Simulation summary

According to r2SCAN+rVV10, the CsAu3Ga2Sb2 (001) surface (P-4m2, no. 115) has an E_vac − EF of 2.06 eV.
According to r2SCAN meta-GGA, NaPF6 (Fm-3m) has a mean atomic volume of 14.6 Å³/atom. When it is measured, the volume is 13.79 Å³/atom (diffraction).
At the HSE06 hybrid DFT level, Ba3Mg6Bi5Sb (P31m, no. 157) shows a calculated electronic band gap of 1.24 eV.
At the r2SCAN+rVV10 level, the half-Heusler ZrRuSb (100) surface shows a surface energy γ of 1.67 J/m2.
According to DFT (PBE), LaRu3Si2 (P6/mmm, no. 191) has a D_calc of 8.18 g cm⁻³, an energy relative to competing phases of 97 meV atom⁻¹, a cohesive energy of the solid of 6.23 eV/atom and a DOS at the Fermi level of 0.96 per eV per atom.
According to r2SCAN meta-GGA, Ca2DySi3 (Cmcm) has a D_calc of 3.97 g cm⁻³, an energy relative to competing phases of 29 meV atom⁻¹ and a DOS at the Fermi level of 0.41 per eV per atom.
According to r2SCAN meta-GGA, PbTiO3 (R3m, no. 160) has a ΔEf of -2.53 eV/atom. Experiment gives PbTiO3 (distorted CaTiO3 type, P4mm) a formation enthalpy of -286.5 kcal/mol (298 K).
According to r2SCAN meta-GGA, Co2Ni4Zn3 (P2/m, no. 10) has a ΔEf of -0.11 eV/atom.
According to DFT (PBE), the TiN metal gate on 1.8 nm HfO2 over 0.5 nm SiO2 (cap plane: 1 Al, oxygen plane: 3 N, contact plane: 4 W) has a work of separation of 6.20 J/m2.
According to PET-MAD (on structures that it relaxed, not DFT), the CaTc3Rh3P4 (20-21) surface (P-6m2, no. 187) has an Ea(N2(g) dissociative adsorption, MLIP//MLIP) of 0.47 eV and a ΔE‡(N2* dissociation, MLIP//MLIP) of 1.87 eV.
According to PBE, TiC on 2.1 nm HfO2 and 0.5 nm SiO2, cap plane with 1 Al and 2 Zr, oxygen plane with 3 vacant, contact plane with 4 vacant, second plane with 3 N and 1 O has a gate voltage at threshold of 0.611 V, a log10 of the gate leakage current density of -5.90 A/cm², a channel charge density of 1.49 10¹²/cm², an effective metal work function of 4.81 eV and a work of separation of 9.52 J/m2.
At the the learned potential PET-MAD, at its own relaxed structure and not DFT's level, Zr2TiTc (Fm-3m, no. 225) shows a V (MLIP-relaxed) of 18.41 Å³/atom, a ML-potential formation energy at its own relaxed geometry of -0.082 eV/atom and an energy above the convex hull after relaxation with a machine-learned potential alone of 192 meV atom⁻¹.
According to r2SCAN meta-GGA, the Li3Te2 (112) surface (P4/nmm, no. 129) has an E_vac − EF of 4.78 eV.
According to r2SCAN+rVV10, Pb2SnO6 (P-31m, no. 162) has a calculated ΔE (lowest direct gap − fundamental gap, free-standing 1L) of 0.06 eV, a monolayer ionization potential of 8.56 eV, a ΔE_vac across an isolated layer of 0.00 eV, a calculated bandgap difference ΔEg (isolated layer minus bulk crystal) of 1.09 eV and a 2D magnetization M2D of a freestanding layer of 0 μB per nm².
According to r2SCAN meta-GGA, KVO3 (Pbcm, no. 57) has a mean atomic volume of 15.7 Å³/atom. Measurements on it find a volume of 15.87 Å³/atom (diffraction).
At the r2SCAN meta-GGA level, Tb3Cu4Si4 (Immm, no. 71) shows a ΔEf of -0.68 eV/atom.
According to rev-vdW-DF2, BaTeI (C2/m) has a ΔEf of -1.49 eV/atom.
According to RPBE, the TmNi4In (100) surface (F-43m, no. 216) has a H adsorption energy (RPBE) of -0.49 eV, a RPBE adsorption energy of CH3 of 0.60 eV and a RPBE ΔΔE_ads (H − CH3) of -1.09 eV.
According to r2SCAN+rVV10, lucabindiite (KAs4O6Cl) has a ΔEf of -1.48 eV/atom.
At the r2SCAN+rVV10 level, the BaTlGeH (01-11) surface (P3m1, no. 156) (remark: may be polar) shows a surface energy γ of 0.79 J/m2.
At the r2SCAN meta-GGA level, portlandite Ca(OH)2 shows a ΔEf of -2.02 eV/atom. When it is measured, the formation enthalpy is -235.58 kcal/mol, or -2.0432 eV/atom (298 K).
According to r2SCAN+rVV10, Li3Pd8Pb5 (Pm-3m, no. 221) has a ΔEf of -0.33 eV/atom.
According to rev-vdW-DF2, Rb2HgF4 (I4/mmm, no. 139) has a D_calc of 5.07 g cm⁻³ and an energy relative to competing phases of 9 meV atom⁻¹.
At the the study of a defect (r2SCAN, against HSE06's band edges) level, an interstitial H atom (H_i) in B3 BeTe shows a defect formation energy for a midgap Fermi level, minimized over the allowed atomic chemical potentials of 2.02 eV.
At the PET-OMat, on slabs that it relaxed and DFT didn't level, BaNiO2 (Cmcm, no. 63) shows a weighted surface energy of the Wulff shape (slabs relaxed by MLIP only) of 0.62 J/m2, an A_hkl/A_total of the dominant {hkl} form in the Wulff construction (MLIP-only slab relaxation) of 26 %, a flatness of the equilibrium crystal shape from slabs relaxed only with a machine-learned interatomic potential of 1.04, an equilibrium morphology elongation from slabs optimized solely with a machine-learned force field of 1.1 and a Wulff shape sphericity from slabs relaxed only with a machine-learned potential of 0.94.
According to PBEsol, Si: silicon with 2 C and 1 H added, and 2 Si removed, in charge state +1, structure f7a988 has an energy change from the start of -2.36 eV.
At the DFT (PBE) level, NiPdAl2 (Fm-3m) shows a ΔEf of -0.72 eV/atom.
At the HSE06+D3 level, Cu2HgI4 (P-42m, no. 111) shows a ΔEf of -0.30 eV/atom.
At the DD-RSH-CAM, with the vacuum from r2SCAN+rVV10 level, the GaP (110) surface shows an ionization energy (IE) calculated with the DD-RSH-CAM hybrid functional of 5.78 eV and an EA (DD-RSH-CAM) of 3.44 eV. As measured, the (110) surface of GaP (F-43m) has an ionisation energy of 5.98 eV (single crystal, (110) face, 1x1 surface) and an electron affinity of 3.74 eV ((110) face, photoemission ionisation energy less the band gap).
At the r2SCAN meta-GGA level, Ca2P2Se6 (P21/c) shows a mean atomic volume of 25.3 Å³/atom. In experiments on it, the volume is 24.90 Å³/atom (diffraction).
At the r2SCAN meta-GGA level, the BiTh2N2 (101) surface (I4/mmm, no. 139) shows a surface energy γ of 0.93 J/m2.
At the r2SCANh level, Na2Ba4V2O9(O2) (P-1, no. 2) shows a calculated minimum direct energy gap of 3.66 eV and a D_calc of 4.60 g cm⁻³.